[r2SCAN meta-GGA] CaSbO₂I [Cmcm]: energy above competing phases = -28 meV/atom
[r2SCAN+rVV10] RbPb2Cl5 [I4/mcm]: volume = 27.8 Å³/atom
[r2SCAN meta-GGA] ScIrSb [Pnma]: volume = 19.4 Å³/atom
[VASP (PBEsol)] SiC with 1×10¹⁶ cm⁻³ P at +0.6% strain: binding energy = 44.0 meV, rms radius = 2.98 nm, freeze-out temperature = 111 K
[r2SCAN, with faces that PET-OMat relaxed and DFT didn't] KBiCo2O6 [P312]: formation energy of a 5 nm particle, from slabs that a learned potential alone relaxed = -1.252 eV per atom
[r2SCAN meta-GGA] Na₂Ca₂Ta₃O₁₀ [I4/mmm]: density = 6.21 g/cm³, energy above competing phases = 71 meV/atom, cohesive energy = 6.42 eV/atom, states at Fermi level = 0.09 per eV per atom
[our DFT code (PBEsol)] SiC: 4H-SiC with 1 C, 1 O and 1 P added, in charge state −1, structure 23a06c: energy from the start = -0.06 eV
[r2SCAN+rVV10] antiperovskite Ni₃CdN: formation energy = -0.13 eV/atom
[r2SCAN+rVV10] Ra3BiBO3 [P-421m]: volume = 26.6 Å³/atom
[r2SCAN meta-GGA] ErP [Fm-3m] (remark: 4f moments left out): magnetic moment = 0.00 μB/atom
[r2SCAN+rVV10] YPdAs (001) [P4/nmm]: work function = 2.66 eV
[our DFT code (PBE)] Pt₃Cu/Pd(111) surface at 10000 Pa and 250 °C (remark: counted from water less hydrogen): energy of adsorbed O = 0.85 eV
[r2SCAN+rVV10] MgSnI4 [P-3m1], (0001) surface: surface energy = 0.09 J/m2
[r2SCAN meta-GGA] ordered YOBr₀.₅Cl₀.₅ [P4mm]: electronic permittivity by r2SCAN = 3.76
[r2SCAN+rVV10] delafossite LaCuO2 [R-3m]: density = 5.43 g/cm³, energy above competing phases = 56 meV/atom, cohesive energy = 6.02 eV/atom
[r2SCAN+rVV10] PtTe [R3̄m]: volume = 22.9 Å³/atom [measured: volume = 22.65 Å³/atom (diffraction)]
[r2SCAN meta-GGA] K2ZnP2O7 [C2]: volume = 15.6 Å³/atom [measured: K2ZnP2O7 (P42/mnm): volume = 14.56 Å³/atom (diffraction)]
[r2SCAN+rVV10] rock-salt NbC (100) [Fm3̄m]: work function = 3.73 eV [measured: NbC (Fm-3m): work function = 3.8 eV]
[DFT (PBE)] Pt2Ag [Fd-3m]: magnetic moment = 0.00 μB/atom
[DFT (PBE)] IrBe (100) [Pm3̄m]: surface energy = 2.50 J/m2
[r2SCAN+rVV10] rock-salt HgPo (311): work function = 4.70 eV
[r2SCAN meta-GGA] B2 TmMg (110) [Pm3̄m]: surface energy = 1.10 J/m2
[r2SCAN meta-GGA] MoS2: monolayer MoS2 with 1 Cl and 1 H added, and 1 S removed, structure 6065c4: energy from the start = -0.76 eV
[vdW-DF-cx] NaBiGe₂Cl₁₄ [P3̄1c]: volume = 32.8 Å³/atom